Calculated properties

Al2In2PAsSb2 in No. 42 by r²SCAN (remark: doubtful) → effective mass of electrons 0.10 m_e
wolframite-type InVO4 in P2/c, +3% biaxial strain in the (001) plane by r²SCAN → cell parameter a 4.880 Å, unit-cell parameter b 5.800 Å, c 4.821 Å, mass per unit volume 5.595 g/cm3, mean nearest-neighbor separation 1.838 Å, shortest In–neighbor distance in the first coordination shell 2.100 Å; vs experiment: unstrained InVO4 (phase not stated): density = 4.61 g/cm³ (crystalline phase)
CoNi2Cu in No. 166 by PBEsol → N(E) within ~0.2 eV of EF 1.062 states/eV per atom, average Fermi velocity 3.140 10⁵ m/s, DOS spin polarization near EF -67.00 %, G_VRH 97.89 GPa, VRH Young's modulus 255.2 GPa, second-order elastic constant C11 386.1 GPa
Nb3Ru4Ir in No. 139 by PBEsol → volume per atom 15 Å³ per atom
MnNi in Pmma, on the lattice of MnPt by LDA (VWN) → N(E) within ~0.4 eV of EF 0.892 states/eV per atom, maximum local spin moment 3.567 μB
PbMg2CdZn2Se6 in No. 8 by r²SCAN → effective mass of electrons 0.29 m_e
Cd3Zn3Te5Se in No. 8 by HSE06 (remark: doubtful: it includes the strain energy of another functional's geometry) → E_f -0.5 eV per atom
NaGeSb in No. 156 by WC+SOC → calculated band gap Eg 0.0 eV
YScZn2Ga2 in No. 164 by MGGAC → calculated band gap Eg 0.0 eV
Li2ZnPbO4 in I-42m by r²SCAN → effective mass of electrons 0.29 m_e
ScZr2N3 in Immm by r²SCAN → room-temperature resistivity 13 μΩ cm
baddeleyite-type NbNO by r²SCAN → volume per atom 11 Å³ per atom; vs experiment: volume = 10.65 Å³/atom (diffraction)
Sc3Al in No. 139 by PBEsol → mass per unit volume 3.202 g/cm3, mean nearest-neighbor separation 3.042 Å, cell parameter a 4.302 Å, c 9.070 Å, average of the 12 shortest interatomic distances from the Al site 3.098 Å
D022 niobium trialuminide, under uniaxial strain of -1.5% in the [100] direction, other dimensions fixed by PET-OMat-S (machine-learned potential) (remark: without LO-TO splitting) → maximum zone-center phonon frequency (no LO-TO splitting) 362 cm-1
OsHBr6 in C2/m by r²SCAN+D3(BJ) → effective mass of electrons 2.19 m_e
B2 LuZn by r²SCAN+SOC → N(E) within ~0.2 eV of EF 0.635 states/eV per atom, average Fermi velocity 5.218 10⁵ m/s
BaCa2MgO in P4/mmm by HSE06 → compression modulus 34 GPa
Zr2Ti2SiGe in No. 74 by vdW-DF-cx → calculated band gap Eg 0.0 eV
Cd5SSe4 in I-4 by Stillinger-Weber (force field) → G_VRH 33.05 GPa, VRH Young's modulus 82.60 GPa, second-order elastic constant C11 94.94 GPa, second-order elastic constant C12 33.04 GPa, second-order elastic constant C13 36.87 GPa, second-order elastic constant C33 91.18 GPa
YZrFeAl3 in R3m by PET-OMat-S (machine-learned potential) → G_VRH 58.33 GPa, VRH Young's modulus 145.8 GPa, second-order elastic constant C11 167.9 GPa, second-order elastic constant C12 62.37 GPa, second-order elastic constant C13 55.89 GPa, second-order elastic constant C33 189.0 GPa
Hf2LiIn in No. 123 by HISS → volume per atom 20 Å³ per atom
YZn3Ni2 in Cmmm by PBEsol → volume per atom 15 Å³ per atom
PdNiGe in No. 129, +1.5% uniaxial strain parallel to [110] by PET-OMat-S (machine-learned potential) → volume per atom 14 Å³ per atom
MgZnO2 in No. 129, at p = 4.5 GPa by revPBE0 → calculated band gap Eg 4.7 eV; vs experiment: Mg0.5Zn0.5O (alloy): band gap = 4.5 eV (film)
SrGa3Al4 in P4/mmm by LDA → E_f -0.2 eV per atom
CsAuCdTe2 in No. 67 by PBEsol → volume per atom 35 Å³ per atom
AlScZr2 in P4mm by HSE06 → N(E) within ~0.2 eV of EF 0.743 states/eV per atom, average Fermi velocity 3.222 10⁵ m/s
FeRhAl2 in No. 123 by r²SCAN+SOC → N(E) within ~0.2 eV of EF 0.605 states/eV per atom, maximum local spin moment 0.483 μB, magnitude of the largest atomic orbital magnetic moment 0.025 μB
Ga3Al2P3Sb2 in Imm2 by mBEEF → harmonic mean of the directional hole effective masses 0.266 m_e
ScHf2NbO8 in I-4 by MACE-MPA-0 (machine-learned potential) (remark: without LO-TO splitting) → maximum zone-center phonon frequency (no LO-TO splitting) 786 cm-1
SnSi2 in I-4m2, +2% biaxial strain in the (001) plane, other dimensions held by B3LYP → calculated smallest direct gap 1.508 eV
silver antimony diselenide in No. 62 by r²SCAN → E_f -0.2 eV per atom; vs experiment: AgSbSe2 (Fm-3m): formation enthalpy = -91 kJ/mol, or -0.236 eV/atom (298 K, EMF)